First-principles data

## Ta3Cu2 (I4/mmm), at 4 GPa
DFT (PBEsol) results
average volume per atom: 15.0 Å3/atom

## lanthanum disulfide (C2/m)
r2SCAN meta-GGA results
remark: without LO-TO splitting
highest phonon wavenumber at q = 0 (without LO–TO splitting): 445 cm-1

## RbCN (Pmmn)
HSE06+BSE results
Eb (lowest direct exciton): 3.387 eV
lowest bright exciton energy: 3.756 eV
refractive index at 589 nm including excitonic effects: 1.556

## HfSn4S6Se4 (P3m1)
rVV10 results
elastic tensor component C13: 16.30 GPa
elastic tensor component C33: 34.64 GPa
elastic tensor component C44: 9.77 GPa
νH: 0.264

## sodium lanthanum sulfide (R-3m)
HSE06 hybrid DFT results
average volume per atom: 25.6 Å3/atom

## HfWSi (Ima2)
revTPSS results
average volume per atom: 16.0 Å3/atom

## WRu2Zn (Fm-3m)
HSE06 hybrid DFT results
minimum optical phonon frequency ω_min at the Γ point (imaginary modes negative): 139.0 cm-1

## TaAu5 (P-62m)
r2SCAN meta-GGA results
ΔHf: -0.03 eV atom⁻¹

## CaZrN2 (R-3m), pressure: 12 GPa
r2SCAN meta-GGA results
minimum optical phonon frequency ω_min at the Γ point (imaginary modes negative): 169.9 cm-1

## Ti3Sn (Pm-3m), +1% uniaxial strain along [111]
vdW-DF-cx results
average volume per atom: 17.5 Å3/atom

## CaZrCo2 (P4/mmm), on the lattice of CaZrIr2
HSE06 hybrid DFT results
average DOS within approximately ±0.2 eV of the Fermi level: 0.623 states/eV per atom
near-EF spin polarization: -24.45 %
maximum site-projected spin moment: 1.681 μB

## KInSi (P-6m2)
r2SCAN meta-GGA results
remark: doubtful: the gap is so narrow that the bands may be inverted
conduction-band effective mass: 0.47 m0

## bismuth oxyselenide (I4/mmm)
DFT (PBEsol) results
average volume per atom: 18.2 Å3/atom
observed: volume 18.49 Å³/atom (diffraction)

## NbZrTa2N4 (Pmm2)
r2SCAN meta-GGA results
D_calc: 11.43 g/cc
average nearest-neighbor distance: 2.200 Å
a-axis length: 3.007 Å
lattice constant b: 5.571 Å
lattice constant c: 5.222 Å
⟨d⟩ from the Nb site to its 6 NNs: 2.237 Å

## Si3N (P6322)
DFT (PBEsol) results
average DOS within approximately ±0.2 eV of the Fermi level: 0.446 states/eV per atom

## Mo6RuNi (Pm-3)
rev-vdW-DF2 results
average volume per atom: 14.8 Å3/atom